Simulation summary

| formula | symmetry | case | theory | remark | result | expt. |
|---|---|---|---|---|---|---|
| Cr2GeO5 | Cmc21 | - | PBE+U | - | lattice constant a 14.25 Å; lattice constant b 5.474 Å; lattice constant c 5.163 Å | - |
| magnesium oxide | R-3m, rhombohedral | - | GGA-PBEsol | - | volume 9.4 Å³ per atom | MgO (Fm-3m): volume = 9.34 Å³/atom (300 K, diffraction) |
| lanthanum dibromide | - | isolated sheet, +4% equibiaxial in-plane strain | GGA-PBE | - | density of states within about 0.2 eV of the Fermi level 1.605 states/eV per atom; energy relative to the unstrained cell 17.96 meV/atom; mean in-plane stress, positive in tension 1.353 N/m | - |
| BaMnPd3B | Pnma | - | GGA-PBE | - | net moment 0.00 μB per atom | - |
| Ge2Bi2Te5 | Cm, monoclinic | - | rSCAN | doubtful: it includes the strain energy of another functional's geometry | energy of formation -0.10 eV per atom | Ge2Bi2Te5 (P-3m1): formation enthalpy = -210 kJ/mol (powder, 298 K, EMF of concentration cells) |
| Ga2Ag2TaSc | Pmc21, orthorhombic | - | GGA-PBEsol | - | density of states within about 0.4 eV of the Fermi level 0.404 states/eV per atom | - |
| BaMn2Bi2 | I4/mmm | +1.2% biaxial strain in the (100) plane | LDA | - | largest spin moment on one atom 3.698 μB | BaMn2Bi2 (I4/mmm): ordered moment = 3.83 μB (for Mn, at 4 K, by neutron diffraction, on a single crystal) |
| Ga2SrAs2 | P21/c, monoclinic | - | GGA-PBEsol | - | mean electron mass 0.31 electron masses | - |
| zinc blende copper(I) chloride | - | - | GW (G₀W₀@PBE) | - | calculated band gap 1.33 eV | band gap = 3.4 eV (sphalerite, 4.2 K, direct) |
| PbGeSSe | Pmc21, orthorhombic | -1.5% equibiaxial strain in (010), other strain components zero | LAK | doubtful: it relaxed to a cell whose proportions differ from the given one's by over 8% | hole mass (harmonic mean over directions) 1.072 m_e; energy relative to the unstrained cell 2.783 meV/atom; mean in-plane stress, positive in tension -1.080 GPa | - |
| iron antimonate | Cmmm, orthorhombic | uniaxial strain ∥ [010]: +1.2% | MACE-MPA-0 (machine-learned potential) | - | volume 11.7 Å³ per atom | - |
| Pb2BiTaO6 | Pmm2 | - | rev-vdW-DF2 | - | volume 17.0 Å³ per atom | - |